Calculated properties

[MACE-MPA-0 (machine-learned potential)] orthorhombic BaCd₃O₄ (Cmmm, orthorhombic): incompressibility = 56 GPa
[LDA] monoclinic TiVS₄ (P2/m, monoclinic), at the lattice parameters of HfVS₄: total magnetic moment per atom = 0.2 μ_B/atom
[GGA-PBEsol] InB3AsPSb2 (P1): formation enthalpy = 0.3 eV/atom
[LDA] tetragonal YGe₂ (I4/mmm, tetragonal): volume per atom = 22 Å^3/atom
[r2SCAN+D3(BJ)] monoclinic LuClI₂ (P2₁/m, monoclinic) (remark: doubtful): me* = 0.85 m_e
[HSE] B2 rhodium aluminide (Pm3̄m, cubic), uniaxially strained by -1% along [110]: volume per atom = 13 Å^3/atom
[GGA-PBEsol] ilmenite cadmium metastannate (R3̄, rhombohedral), uniaxially strained by -0.75% along [112̄0] (remark: doubtful): static εr = 13
[r²SCAN] MgZn5Te2Se4 (Cm): mean separation ⟨d⟩ between tellurium and its 4 closest neighbors = 2.660 Å
[r2SCAN+SOC] HfTe2 (I4/mmm): N(E) within ~0.2 eV of EF = 1.073 states/eV per atom
[LDA] trigonal NbW₂AlN₄ (P3m1, trigonal): volume per atom = 11 Å^3/atom
[HSE] BaSrAuZn (R3m): volume per atom = 38 Å^3/atom
[GGA-PBEsol] Cd2Zn3 (P-3m1): N(E) within ~0.2 eV of EF = 0.228 states/eV per atom
[GGA-PBEsol] orthorhombic W₃Zn₂CdIn₆ (Fmmm, orthorhombic): incompressibility = 132 GPa
[GW (G0W0@HSE06)] B3 beryllium selenide, -2.4% (111) biaxial strain: calculated lowest direct band-gap energy E_dir = 6.008 eV; vs experimental value: unstrained BeSe (zincblende, F-43m): smallest direct gap 5.5 eV (direct gap at zone centre)
[GGA-PBEsol] orthorhombic Cu₂SiS₃ (Imm2, orthorhombic): formation enthalpy = -0.5 eV/atom
[GGA-PBEsol] tetragonal Hf₄PdGa (I422, tetragonal): frequency of the lowest Γ-point optical mode (negative values denote imaginary frequencies) = 72.01 1/cm, ab-plane electron-phonon resistivity at room temperature = 191.3 μΩ·cm, c-axis ρe-ph at room temperature = 46.79 μΩ·cm, λep = 0.766, electron MFP at room temperature = 2.143 nm
[GGA-PBEsol] orthorhombic Zr₂SSeTe₂ (Imm2, orthorhombic): formation enthalpy = -1.0 eV/atom
[MACE-MPA-0 (machine-learned potential)] AgCNS (Pnnm), +1.5% biaxial strain in the (001) plane, other dimensions held (remark: without LO-TO splitting): ω_max(Γ) = 2148 1/cm; vs experimental value: unstrained AgCNS (C2/c): highest zone-centre phonon 2150 cm⁻¹ (powder, Raman)
[GGA-PBEsol] orthorhombic CoAu₂CuSn₂ (Immm, orthorhombic) (remark: not the ground state): formation enthalpy = 0.0 eV/atom
[r²SCAN] rhombohedral Ga₅PAsSb₃ (R3m, rhombohedral), +1.5% uniaxial deformation along [112̄0], cell otherwise fixed: mean NN distance = 2.513 Å, shortest Ga–X distance (X in the first shell) = 2.365 Å, maximum first-shell bond length around gallium = 2.669 Å
[GGA-PBEsol] hexagonal Sc₂ZrO (P6₃/mmc, hexagonal): frequency of the lowest Γ-point optical mode (negative values denote imaginary frequencies) = 45.36 1/cm, ab-plane electron-phonon resistivity at room temperature = 70.17 μΩ·cm, c-axis ρe-ph at room temperature = 76.75 μΩ·cm, λep = 0.535, electron MFP at room temperature = 2.928 nm
[HLE17] orthorhombic PbGe₃O₈ (Cmmm, orthorhombic): me* = 0.16 m_e
[MACE-MPA-0 (machine-learned potential)] rhombohedral PdNi₂Sn₄ (R3̄m, rhombohedral), under 4 GPa: frequency of the lowest Γ-point optical mode (negative values denote imaginary frequencies) = 80.95 1/cm
[PET-OMat-S (machine-learned potential)] monoclinic ordered Sn₀.₄Si₀.₂Ge₀.₄ (Cm, monoclinic) (remark: without LO-TO splitting): ω_max(Γ) = 350 1/cm
[PET-OMat-S (machine-learned potential)] orthorhombic Mn₂RuSi (Pmmm, orthorhombic): volume per atom = 12 Å^3/atom
[PET-MAD-S 1.6 (machine-learned potential)] hafnium lead carbide MAX phase, -1.5% (0001) biaxial strain (remark: without LO-TO splitting): ω_max(Γ) = 590 1/cm
[r2SCAN0] Ga6PAs5 (P-4m2): calculated lowest direct band-gap energy E_dir = 2.462 eV
[AM05] 2H-YCuO₂: volume per atom = 15 Å^3/atom
[HSE] Co2NiSn2 (R3m): N(E) within ~0.2 eV of EF = 0.329 states/eV per atom
[LDA] cubic ordered LaSe₀.₇₅S₀.₂₅ (Pm3̄m, cubic): longitudinal sound speed in the polycrystalline material = 4.520 km/s, transverse sound velocity vt of the polycrystalline aggregate = 2.319 km/s, Debye temperature derived from elastic moduli = 260.1 K
[HSE] monoclinic CdHgZn₂TeSe₃ (Cm, monoclinic): formation enthalpy = -0.6 eV/atom
[EAM (force field)] orthorhombic Ti₅Ta (Cmmm, orthorhombic): shear modulus (VRH average) = 33.61 GPa, E_Hill = 92.40 GPa, VRH Poisson's ratio = 0.375, longitudinal sound speed in the polycrystalline material = 5.073 km/s, transverse sound velocity vt of the polycrystalline aggregate = 2.271 km/s, Debye temperature derived from elastic moduli = 291.8 K